Formula, Space group, Case, experiment, Method, Remark, Result
gold silver silicide (Au5AgSi), P4/mmm, -, -, DFT-HSE06, doubtful: it includes the strain energy of another functional's geometry, heat of formation -0.02 eV per atom
alpha-PbO, P4/nmm, +1.6% uniaxial strain along [100], "unstrained PbO (P4/nmm): volume = 19.68 Å³/atom (77 K, diffraction)", rVV10, -, cell volume per atom 20.8 Å^3/atom
sodium diselenide (NaSe), P-1, -, -, r2SCAN0, -, calculated bandgap 2.90 eV
K2NaSbO4, I-4, -, -, DFT (LDA), -, heat of formation -1.85 eV per atom
aluminum bromide (AlBr2), C2/m, -, -, HSE06+D3, -, lowest zone-center optical phonon frequency (negative if imaginary) 28.53 cm⁻¹
lithium cadmium gallium telluride (LiCdGaTe3), Cm, -, -, TPSSh, -, calculated bandgap 1.55 eV
Sc2SeTe, R-3m, -, -, DFT (LDA), -, Debye temperature (elastic) 329.4 K
HfZn, P4/nmm, -, -, DFT-PBEsol, -, heat of formation -0.16 eV per atom
titanium hafnium molybdenum carbide (Ti2HfMoC4), P2/m, -, -, PET-MAD-S 1.6 (machine-learned potential), -, bulk modulus B 257 GPa
Bi3SbO2Se4, Cm, -, -, DFT-PBEsol, -, bulk modulus B 45 GPa
fluorite-type platinum dialuminide, -, shear strain of +1.12% between the [001] and [110] directions, -, DFT-PBEsol, -, lowest zone-center optical phonon frequency (negative if imaginary) 236.1 cm⁻¹
magnesium cadmium beryllium sulfide (MgCd2BeS4), Pm, -, -, DFT-r2SCAN, -, cell volume per atom 21.7 Å^3/atom
Cu2InGa intermetallic, P4/mmm, -, -, DFT (LDA), doubtful, Fermi-surface average of v_F 8.932 10⁵ m/s
antifluorite Mg2Ge, Fm-3m, -, "shear modulus = 46.8 GPa (Voigt average from measured stiffnesses), C11 = 118 GPa (single crystal, 298 K, adiabatic), C12 = 23 GPa, C44 = 46.5 GPa", PET-OMAD-S (machine-learned potential), -, Hill shear modulus 35.31 GPa; Hill Young's modulus E_H 85.25 GPa; C11 95.55 GPa; C12 25.05 GPa; C44 35.34 GPa; Poisson's ratio from the Hill-averaged bulk and shear moduli 0.207
SrZrSi2O7, C2, -, -, DFT-PBEsol, -, heat of formation -3.13 eV per atom
ZrTa2Nb3 intermetallic, P4/mmm, -, -, DFT-PBEsol, -, C33 221.2 GPa; C44 33.97 GPa; direction-averaged ω_p 6.603 eV; free-carrier plasma energy in the ab plane 7.166 eV; c-axis Drude plasma frequency 5.301 eV; orientationally averaged ρλ figure of merit 5.329 10⁻¹⁶ Ω m²
nickel sulfide (Ni3S), Cmcm, -, -, vdW-DF-cx, doubtful: it includes the strain energy of another functional's geometry, heat of formation -0.23 eV per atom
beta-zirconium molybdate, -, [001] axis strained uniaxially by -1.5%, "ZrMo2O8 (C2/c): a = 11.433, b = 7.935, c = 7.46 Å (single crystal, single-crystal diffraction, on the paper's own axes); unstrained ZrMo2O8 (monoclinic, C2/c): density = 4.771 g/cm³ (powder, X-ray density, X-ray diffraction)", DFT-r2SCAN, -, lattice parameter along the a axis 11.47 Å; unit cell dimension b 7.928 Å; unit-cell edge length c 7.368 Å; ρ 4.785 g/cm3; mean nearest-neighbour distance 1.828 Å; minimum distance from Zr to its nearest neighbors 2.137 Å
tetragonal perovskite potassium niobate, -, -, "a = 3.997 Å (tetragonal perovskite); KNbO3 (orthorhombic, Amm2): density = 4.621 g/cm³ (single crystal)", DFT-r2SCAN, -, lattice parameter along the a axis 3.976 Å; unit-cell edge length c 4.107 Å; ρ 4.605 g/cm3; mean nearest-neighbour distance 2.092 Å; mean nearest-neighbour (NN) distance of potassium for a coordination number of 12 2.844 Å
Pd2Ni intermetallic, I4/mmm, [001] axis strained uniaxially by +3%, -, PBEsol+SOC, -, net magnetization 0.46 μ_B/atom
lead tin mercury sulfide (Pb2Sn2HgS5), Cm, "+1.5% biaxial strain in (010), no Poisson relaxation", -, DFT-r2SCAN, -, E_strained − E_unstrained 3.601 meV/atom; average in-plane stress (σ_xx + σ_yy)/2 (tensile > 0) 1.417 GPa
mercury gallium fluoride (HgGaF4), P-1, -, -, HSE06+D3(BJ), doubtful, hole conductivity effective mass (directional harmonic mean) 1.108 mₑ
B3Al2As4Sb, R3m, -, -, TM, -, hole conductivity effective mass (directional harmonic mean) 0.307 mₑ
Ta2V3 intermetallic, Fmmm, at 12 gigapascals, -, SevenNet-0 (machine-learned potential), without LO-TO splitting, highest-frequency Γ mode without LO–TO splitting 306 cm⁻¹
15R-zinc sulfide, -, -, "ZnS (sphalerite, F-43m): static permittivity = 8", DFT-PBEsol, -, low-frequency dielectric constant 8.9
potassium mercury telluride (K2HgTe2), I4/mmm, -, -, HSEsol, -, strong-absorption onset (α = 10 μm⁻¹) 3.482 eV; reflectance at 589 nm 14.28 %; index of refraction at 589 nm 2.215; 589 nm extinction coefficient 0.000; index of refraction at 193 nm 1.788; 193 nm extinction coefficient 0.873
Cu2CdPbSTe3, Cm, -, -, DFT (LDA), -, heat of formation -0.08 eV per atom
MgHgO2, R-3m, -, -, WC, -, electron effective mass 0.42 mₑ
yttrium nickel mercury silicide (YNiHgSi2), I-4m2, -, -, PBEsol+DMFT, -, long-time d-shell moment in the paramagnet (maximum over sites) 0.026 μ_B; largest instantaneous d-shell moment m_inst 0.940 μ_B; ratio of the quasiparticle effective mass to the band mass 1.107
Y3Zn2CdIn6 intermetallic, C2/m, "uniaxial [010] strain of +2%, laterally clamped", -, PET-OMAD-S (machine-learned potential), without LO-TO splitting, highest-frequency Γ mode without LO–TO splitting 183 cm⁻¹
sodium gold carbide (NaAuC2), P-6m2, -, -, WC, -, calculated bandgap 1.99 eV
C5H3ClN2O2, P1, at 6 gigapascals, -, optB88-vdW, -, calculated E_g^dir 2.067 eV